With DFT-PBE, we obtain for SiO2 in I-43m a volume of 19 Å³/atom. Experimentally, SiO2 (P3121) has a volume of 12.62 Å³/atom (diffraction). With r²SCAN+U, we obtain for CoFe2GeO6 in R3 a volume of 10 Å³/atom.